Compound, Space group, Case, Functional, Atomic volume [A^3/atom], lab value
AlSiO3, "P-31m, trigonal", +1% [1-100] uniaxial strain, HSE06, 10.8, -
NiSbSn, "R-3m, rhombohedral", -, PET-OMAD-S (machine-learned potential), 20.6, -
PtNi3Ge4, "Pm, monoclinic", -, PBEsol, 13.9, -
Tl2SeCl4Br2, "I4/mmm, tetragonal", -, PBEsol, 27.1, -
TaCoAl5, P4/mmm, -, BEEF-vdW, 15.5, -
La4Pt2Pd2As3P, "C2, monoclinic", (001) in-plane biaxial strain of +1%, PBEsol, 21.7, -
Pt4Co4Ga, "I4/mmm, tetragonal", -, HSE06, 14.1, -
BP, P63/mmc, +1.5% biaxial strain in the (0001) plane, GFN1-xTB (tight binding), 17.5, unstrained BP (F-43m): volume = 11.77 Å³/atom (diffraction)
SrCa3Ge6, "Pm, monoclinic", -, r²SCAN, 28.5, -
HfRh4In2Si, P4/mmm, -, r²SCAN, 15.6, -
V2Pt2S6TeSe, "P1, triclinic", non-spin-polarized, HSE06+D3(BJ), 18.0, -
Ba2Ag4Sn3P, "P-4m2, tetragonal", -, GAM, 28.4, -